## ordered LiI0.5Br0.5 [P4/mmm, tetragonal]
RPBE results
remark: doubtful
hole mass (harmonic mean over directions): 1.031 m_e

## MnVO3 [R-3, rhombohedral], at a pressure of 3 GPa
DFT-PBEsol results
net moment: 0.8 μB/atom

## PbSiGe2 [R3m, rhombohedral], (11-20)-plane biaxial strain: -1%
PET-OMAD-S (machine-learned potential) results
volume: 26 Å³/atom

## Sn3PtS7Se [R3m, rhombohedral], uniaxial [0001] strain of +1%
HSE06@PBE results
theoretical band gap: 1.5 eV

## ordered Ga0.4Al0.6As0.2Sb0.8 [Imm2, orthorhombic]
rSCAN results
hole mass (harmonic mean over directions): 0.131 m_e

## K2TaNbS6 [Fm-3m]
SevenNet-0 (machine-learned potential) results
remark: without LO-TO splitting
top optical phonon: 419 cm-1

## ordered Cs0.5Rb0.5W2O6 [F-43m, cubic]
DFT-PBEsol results
energy of formation: -2.2 eV/atom

## YGa2AlO6 [Cm]
DFT-PBEsol results
volume: 12 Å³/atom

## CoBr2, atomically thin sheet
DFT-r2SCAN results
electron affinity: 5.2 eV

## KLa2TaO6 [P4mm]
HSEsol results
theoretical band gap: 3.3 eV

## Pb2F2ClBr [P4mm, tetragonal], uniaxial [100] strain of -3%
DFT-PBE results
mean electron mass: 0.47 m_e

## BaCuTeF [P4/nmm]
DFT (LDA) results
remark: doubtful
static permittivity: 14

## SnCdSeTe [R3m, rhombohedral]
PET-OMAD-S (machine-learned potential) results
shear modulus (Hill average): 15.97 GPa
Young's modulus (Hill average): 43.43 GPa
elastic constant C11: 79.58 GPa
elastic constant C12: 36.54 GPa
elastic constant C13: 46.15 GPa
elastic constant C33: 54.87 GPa

## HfZrSe4 [I-4m2]
DFT-PBEsol results
remark: without LO-TO splitting
top optical phonon: 205 cm-1

## Rb2CsScF6 [I4/m, tetragonal], (110)-plane biaxial strain: -2.4%
DFT-HSE06 results
theoretical smallest direct gap: 8.403 eV

## KBiVO4 [R-3, rhombohedral]
DFT-r2SCAN results
largest spin moment on one atom: 0.980 μB

## stannite Cu2ZnSnSe4
MACE-MPA-0 (machine-learned potential) results
volume: 24 Å³/atom
experiment: volume 22.93 Å³/atom (diffraction)

## Ru3O [P-31c, trigonal]
PET-OMAD-S (machine-learned potential) results
shear modulus (Hill average): 125.2 GPa
Young's modulus (Hill average): 325.6 GPa
elastic constant C11: 533.7 GPa
elastic constant C12: 191.6 GPa
elastic constant C13: 156.6 GPa
elastic constant C33: 404.6 GPa

## cubic perovskite CaTiO3
DFT-r2SCAN results
remark: doubtful
hole mass (harmonic mean over directions): 1.151 m_e

## HfZrN2 [P-6m2], on the lattice of HfNbN2
DFT-PBE results
theoretical band gap: 0.0 eV

## TaMo3S8 [P-6m2, hexagonal], +3% (0001) biaxial strain, out-of-plane dimension fixed
PBE+D3(BJ) results
density of states within about 0.4 eV of the Fermi level: 0.181 states/eV per atom
mean in-plane stress, positive in tension: 7.361 GPa

## BP [F-43m, cubic], in the BAs lattice
PBE0 results
theoretical band gap: 3.0 eV
experiment: unstrained BP (F-43m): band gap 2.0 eV (300 K)

## Ru5Rh [Pmm2, orthorhombic], +2% (001) biaxial strain, out-of-plane dimension fixed
PET-OMat-S (machine-learned potential) results
energy relative to the unstrained cell: 23.52 meV/atom
mean in-plane stress, positive in tension: 12.96 GPa

## GaAl3PAs3 [R3m], +2% biaxial strain in the (0001) plane, other dimensions held
DFT-PBE results
mean electron mass: 0.08 m_e

## cubic BaSnO3
DFT-PBE results
longitudinal speed of sound in a polycrystal: 6.051 km/s
transverse speed of sound in a polycrystal: 3.596 km/s
elastic Debye temperature: 484.0 K
experiment: longitudinal speed of sound 6150 m/s (cubic, single crystal, 298 K), transverse speed of sound 3814 m/s (cubic, ceramic, ultrasonic pulse-echo), Debye temperature 497 K (single crystal, calorimetric, flux-grown, undoped)

## Sr2AlTaO6 [P4/mmm], at 2 GPa
DFT-PBE results
theoretical smallest direct gap: 1.664 eV

## ordered Ba0.5Ca0.5ZrO3 [P4/mmm, tetragonal]
DFT-PBEsol results
volume: 14 Å³/atom

## ordered Mg0.5Zn0.5Se [P6_3mc, hexagonal]
PBEsol+D3(BJ) results
lowest optical phonon at the zone centre (negative if imaginary): 28.04 cm⁻¹

## TiSnS2Se2 [Pm, monoclinic], in the ZrSnS2Se2 lattice
SCAN results
theoretical band gap: 0.0 eV

## ThCr2Si2-type BaRu2As2 [I4/mmm, tetragonal], -2.25% (001) biaxial strain, out-of-plane dimension fixed
DFT-PBEsol results
density of states within about 0.2 eV of the Fermi level: 0.407 states/eV per atom

## wurtzite Si0.5Ge0.5
DFT (LDA) results
lowest optical phonon at the zone centre (negative if imaginary): 69.08 cm⁻¹

## Ti3HfCN3 [Amm2, orthorhombic], (100)-plane biaxial strain: +0.75%
DFT-PBE results
volume: 10 Å³/atom